According to r²SCAN, Va_Sr⁰ in AuSr₆Ba₂ [Fm3̄m, No. 225] (cell size N_atoms = 36) has a mean radial shift ⟨Δr⟩ of the defect's first neighbours (negative if inward) of -0.195 Å and a greatest distance moved by any host atom of 0.316 Å.

According to rVV10, Al_Pb (next to 3 Se) in CdPbSeTe [P1, No. 1] (substitution level 1/9) has a lattice parameter a of 4.554 Å, a lattice parameter b of 10.21 Å, a lattice parameter c of 9.986 Å, an average of the 3 shortest interatomic distances from the doping site of 2.381 Å and a change in average atomic volume of 1.155 %.

At the r²SCAN+SOC level, a (001)-oriented surface of Y₂GeSb [Cmcm, No. 63] (8.2 Å thick) shows a surface formation energy of 1.06 J/m^2.

According to r²SCAN+D4, ZnCa₃O₄ [Pmn2₁, No. 31] has a calculated maximum bandgap in the neighbourhood of the Fermi energy of 2.944 eV and a calculated energy gap between occupied and unoccupied states of 2.944 eV.

At the r²SCAN level, O_F (site 3 of 3) in Sn₂BaF₅I [Pmma, No. 51] (substitution level 1/20) shows a largest on-site spin moment of 0.118 μB.

According to BEEF-vdW, InZrSc₂ [I4/mmm, No. 139] (remark: without LO-TO splitting) has a highest phonon wavenumber at q = 0 (without LO–TO splitting) of 229 cm-1.

According to r²SCAN+SOC, Cdᵢ⁰ in ordered Cd₀.₅Hg₀.₅Se [I4̄2d, No. 122] (vs. pure elements, 32 atoms/cell) (remark: doubtful: it includes the strain energy of another functional's geometry) has an E_f of 1.01 eV.

According to r²SCAN+rVV10, Zn_Fe (site 2 of 2) in HFeO₂ [P1, No. 1] (substitution level 1/16) has a lattice parameter a of 3.078 Å, a lattice parameter b of 3.810 Å, a lattice parameter c of 6.393 Å, an average of the 6 shortest interatomic distances from the doping site of 2.109 Å and a change in average atomic volume of -0.175 %.

At the GGA-PBEsol level, Pt₅Co [Cmmm, No. 65] shows a net magnetic moment μ of 0.56 μB/atom.

According to EAM (force field), NiPd₃Co₃ [R3m, No. 160] has a bulk modulus B of 174 GPa.

According to PET-OMAD-S (machine-learned potential), Mg_Ag (site 1 of 2) in InAg₆Sb [P6̄m2, No. 187] (substitution level 1/18) has a substitutional energy of -0.56 eV.

According to HSE, a (11-20) film of Ca₂SF₂ (film thickness ~10 Å, plane indexed on the ordered lattice, Sr replacing the outermost Ca atoms) has a calculated VBM–CBM gap of 3.57 eV.

At the GGA-PBEsol level, GaAgSTe [Cc, No. 9] shows an effective mass of electrons of 0.08 m_e.

According to GGA-PBEsol, a (010)-oriented surface of ordered Mg₀.₂Cd₀.₈Se₀.₄Te₀.₆ [Cm, No. 8] (8.9 Å thick) has a conduction band minimum below the vacuum level of 3.98 eV.

According to HISS, a neutral Ti vacancy in TiRh2Pd [P4/mmm] (32-atom cell) has a density of states N(E) averaged over approximately EF ± 0.4 eV of 0.597 states/eV per atom.

At the r²SCAN+D3(BJ)+SOC level, a (010)-oriented surface of RuTaTi₄ [C2/m, No. 12] (6.7 Å thick) shows a density of states N(E) averaged over approximately EF ± 0.2 eV of 1.313 states/eV per atom.

According to GGA-PBEsol, Au substituting for Ni in Rh3NiZn4 [P4/mmm] (1 in 4) has a density of states N(E) averaged over approximately EF ± 0.4 eV of 0.596 states/eV per atom.

According to PET-OMat-S (machine-learned potential), a (110)-oriented surface of Sn₂Pd₂La [C2/m, No. 12] (13.0 Å thick) has a surface formation energy of 0.89 J/m^2.

According to r²SCAN, Pb_In in InCu₄Y [F4̄3m, No. 216] (substitution level 1/8) has a lattice parameter a of 7.193 Å, an average of the 16 shortest interatomic distances from the doping site of 3.049 Å and a change in average atomic volume of 0.531 %.

At the r²SCAN level, Va_Ti⁰ (4-fold site) in Ti₄N₃ [Cmmm, No. 65] (cell size N_atoms = 28) shows a mean radial shift ⟨Δr⟩ of the defect's first neighbours (negative if inward) of 0.069 Å and a greatest distance moved by any host atom of 0.071 Å.

According to r²SCAN, ordered Zn₀.₄Hg₀.₆S₀.₂Te₀.₈ [Cm, No. 8] has a lattice parameter a of 7.630 Å, a lattice parameter b of 4.434 Å, a lattice parameter c of 18.38 Å, a density ρ of 6.873 g/cc, a ⟨dNN⟩ of 2.650 Å and an average nearest-neighbor distance around Zn (CN = 4) of 2.607 Å.

According to r²SCAN, a neutral Zn vacancy (site 3 of 4) in Mg2CdZn4O7 [R3m] (42-atom cell, from the pure elements) has an E_f of 6.05 eV.

According to TASK, a sheet of SbSeCl [P3m1, No. 156] (N = 2 layers) (remark: doubtful) has a conduction band minimum below the vacuum level of 3.81 eV.

At the GGA-PBEsol level, AlYN₂ [Pna2₁, No. 33] shows a mh* (harmonic average over directions) of 1.043 m_e, a Hill shear modulus of 52.41 GPa, an isotropic Young's modulus in the Voigt–Reuss–Hill (VRH) scheme of 141.0 GPa, a Poisson's ratio (Hill) of 0.345 and a polycrystalline longitudinal sound velocity of 7.095 km/s.

According to HSE, SnPb₃Te₄ [C2/m, No. 12] has a calculated VBM–CBM gap of 0.95 eV.

According to HSE, a (010)-oriented surface of AlInBSb₃ [Imm2, No. 44] (4.2 Å thick) has a calculated Eg^dir of 1.108 eV.

According to GGA-PBEsol, Bi_Ti⁰ (site 2 of 2) in Ti₄GeC₂Bi [P6̄m2, No. 187] (vs. pure elements, 32 atoms/cell) has an E_f of 5.76 eV.

According to TM, a neutral H interstitial in Fe2TlS2 [I4/mmm] (25-atom cell, from the pure elements) (remark: doubtful: it includes the strain energy of another functional's geometry) has an E_f of 0.85 eV.

At the HISS level, the (001) surface of Hf4NO [P21/c] (14.0 Å film) shows a work function Φ of 3.87 eV.

At the GGA-PBEsol level, Sr substituting for Ti in MoSi2-type Ti2Pd [I4/mmm] (1 in 18) shows a density of states N(E) averaged over approximately EF ± 0.4 eV of 0.869 states/eV per atom.

At the evGW0@r²SCAN level, P_O (site 2 of 2) in fergusonite NbLaO₄ [C2/c, No. 15] (substitution level 1/16) (remark: doubtful) shows a calculated maximum bandgap in the neighbourhood of the Fermi energy of 1.972 eV. In the lab, undoped NbLaO4 (monoclinic fergusonite, C2/c) shows a band gap of 4.35 eV (powder, UV-vis diffuse reflectance).

At the HSE12 level, a (112̄0)-oriented surface of ordered MgSe₀.₅Te₀.₅ [R3m, No. 160] (15.3 Å thick) shows a calculated Eg^dir of 3.273 eV.